Computed values

Compound  Symmetry  System  lab value  Theory  Remark  Result
rhombohedral CdPbSeTe  R3m  -  -  DFT (r2SCAN)  -  reciprocal of the direction-averaged inverse hole effective mass 0.475 mₑ
WNbS3Te  P3m1  +0.8% biaxial strain in the (0001) plane  -  PBE+D3(BJ)  -  strain along the (0001) plane normal -0.663 %
SiO2  C2/c  -  -  DFT (PBE)  -  d_min(O–first shell) 1.615 Å; maximum first-shell bond length around oxygen 1.627 Å
trigonal AlGa5P6  P3m1  [1-100] axis strained uniaxially by -1%  -  DFT (PBE)  -  V/N 20.7 A^3/atom
hexagonal NbSSe  P-6m2  (0001)-plane biaxial strain: -1.5%  -  PBE+D3(BJ)  doubtful  mean density of states in a window of roughly ±0.4 eV centred on EF 0.687 states/eV per atom
cubic SnLi2Pb  Fm-3m  -  -  PET-OMat-S (machine-learned potential)  without LO-TO splitting  highest phonon wavenumber at q = 0 (without LO–TO splitting) 256 cm⁻¹
orthorhombic Cu3Co5  Fmm2  (010)-plane biaxial strain: -1.5%  -  DFT (PBEsol)  -  net magnetic moment μ 0.97 Bohr magnetons per atom
PbSi4C5  R3m  -  -  PET-OMat-S (machine-learned potential)  -  arithmetic mean of the Voigt and Reuss shear moduli 132.0 GPa; E_VRH 314.1 GPa; elastic constant C11 364.9 GPa; elastic constant C12 68.94 GPa; elastic constant C13 56.61 GPa; elastic constant C33 429.1 GPa
orthorhombic InGa2N3  Immm  -  -  DFT (PBE)  -  computed band gap Eg 0.37 eV
Mg2TiSiO6  R3  at 9 GPa  -  DFT (PBE)  -  a-axis length 4.899 Å; c 13.41 Å; mass density 3.942 g/cm³; nearest-neighbor distance averaged over all atoms 1.848 Å; d_min(Ti–first shell) 1.880 Å; maximum first-shell bond length around titanium 2.052 Å
cubic MgTe  Fm-3m  under an applied pressure of 3 GPa  -  MACE-MPA-0 (machine-learned potential)  -  relative enthalpy (H − H_wurtzite) -53.99 meV/atom
trigonal ZnCdCaO3  P3m1  -4.5% (0001) biaxial strain, out-of-plane dimension fixed  -  DFT (PBEsol)  -  strain energy 46.33 meV/atom; average of the two in-plane principal stresses (tension taken as positive) -11.48 GPa
tetragonal InHF2  P4/mmm  -  -  PBE0  -  computed band gap Eg 3.11 eV
hexagonal In2ZnLa2Li  P-6m2  -  -  MACE-MPA-0 (machine-learned potential)  -  V/N 26.3 A^3/atom
GeSi3  P3m1  -  Si0.75Ge0.25 (diamond-type random alloy, Fd-3m): highest zone-centre phonon 502 cm⁻¹ (film, 300 K, Raman scattering)  DFT (PBEsol)  without LO-TO splitting  highest phonon wavenumber at q = 0 (without LO–TO splitting) 488 cm⁻¹
hexagonal FeCsAs3O9  P-6c2  -  -  DFT (r2SCAN)  -  max. atomic spin moment ms 3.940 Bohr magnetons